Computed values

We ran MACE-MPA-0 (machine-learned potential) on ZnHgSe2 in Cm (+2% uniaxial deformation along [001]) and found that its ΔE vs. the undeformed cell is 1.597 meV per atom and its stress along the uniaxial loading direction (positive for tension) is 0.955 GPa. When VPdNi in P-6m2 is calculated with r2SCAN+rVV10, the volume per atom is 12.7 Å³ per atom. We ran DFT (r2SCAN) on La2InSn in P4/mmm (constrained to the La2InGa lattice) and found that its minimum optical phonon frequency ω_min at the Γ point (imaginary modes negative) is 62.57 cm⁻¹. We ran MACE-MPA-0 (machine-learned potential) on TiRuAl in P-62m and found that its bulk modulus B_0 is 144 GPa. When GeSi9C2 in Pmm2 (+1.6% uniaxial deformation along [100]) is calculated with DFT (r2SCAN), the distance from C to its farthest first-shell neighbor is 2.079 Å and the average transverse strain is -0.381 %. When BeZn4S4Se in Imm2 is calculated with DFT (r2SCAN), the hole effective mass (harmonic mean over directions) is 0.442 m_0. When W2TiC2Si in Cm is calculated with DFT (PBEsol), the formation enthalpy is -0.06 eV/atom. We ran DFT (PBEsol) on In3GaAs4 in P-4m2 (+0.75% biaxial strain in the (110) plane) and found that its volume per atom is 26.9 Å³ per atom. We ran DD-RSH-CAM on CdZnGeS4 in I-4 and found that its calculated energy band gap is 3.55 eV. We ran DFT-LDA on vanadium digermanide (VGe2) in I4/mmm and found that its volume per atom is 13.9 Å³ per atom. When MgYAl in P6_3/mmc is calculated with hybrid DFT (HSE06), the average DOS within approximately ±0.2 eV of the Fermi level is 0.413 states/eV per atom. We ran BLYP on Rb4NaH5 in R-3m (remark: doubtful) and found that its electron effective mass m* is 0.52 m_0. When CaRhNi in Imma is calculated with HISS, the average DOS within approximately ±0.2 eV of the Fermi level is 0.457 states/eV per atom. When TiNbWN3 in Cm is calculated with BLYP, the average DOS within approximately ±0.2 eV of the Fermi level is 0.140 states/eV per atom. We ran DFT (PBEsol) on Pb3ZnSTe3 in Amm2 (remark: doubtful) and found that its ⟨ε_∞⟩ is 17.77 and its static refractive index n(0) averaged over directions is 4.215. When Ti4AlBi in C2/m is calculated with PET-OMAD-S (machine-learned potential), the volume per atom is 17.6 Å³ per atom. Experiment gives TiSe2 (P-3m1) a volume of 21.60 Å³/atom (diffraction). We ran DFT (PBEsol) on titanium(IV) selenide (TiSe2) in P2_1/c and found that its volume per atom is 20.1 Å³ per atom. We ran GAM on B2NP in Pmc2_1 and found that its bulk modulus B_0 is 219 GPa. When AgCuAl4 in P4/mmm (on the lattice of AgCuGa4) is calculated with rMGGAC, the calculated energy band gap is 0.00 eV. We ran PET-OMat-S (machine-learned potential) on calcium disulphide (CaS2) in I4/mcm and found that its G_Hill is 32.55 GPa, its Young's modulus (Voigt–Reuss–Hill average) is 81.08 GPa, its C11 is 90.70 GPa, its C12 is 60.43 GPa, its C13 is 20.33 GPa and its C33 is 98.02 GPa. We ran DFT (PBEsol) on Hf3TiS8 in R-3m and found that its G_Hill is 31.32 GPa, its Young's modulus (Voigt–Reuss–Hill average) is 76.92 GPa, its maximum zone-centre phonon frequency ω_max of the modelled cell is 336.3 cm⁻¹, its Voigt-Reuss-Hill Poisson ratio ν_VRH is 0.228, its polycrystalline P-wave velocity is 4.026 km s⁻¹ and its polycrystalline transverse sound velocity is 2.390 km s⁻¹. As measured, unstrained Mg3N2 (anti-bixbyite, Ia-3) has a band gap of 2.8 eV. We ran DFT-LDA on trimagnesium dinitride (Mg3N2) in P6_3/mmc (ε_biax = +2% in the (0001) plane) and found that its calculated energy band gap is 1.37 eV. We ran DFT (r2SCAN) on BaZn2AgSi in I4mm (constrained to the BaMg2AgSi lattice) and found that its average DOS within approximately ±0.2 eV of the Fermi level is 0.412 states/eV per atom, its polarization-averaged intraband plasma energy is 4.442 eV, its ab-plane unscreened plasma frequency is 4.481 eV, its bare c-axis plasma frequency ω_p,c is 4.363 eV, its direction-averaged ρλ is 17.32 10⁻¹⁶ Ω m² and its basal-plane ρλ is 16.08 10⁻¹⁶ Ω m². We ran DFT (PBEsol) on NbRuNiAl in F-43m and found that its minimum optical phonon frequency ω_min at the Γ point (imaginary modes negative) is 138.7 cm⁻¹.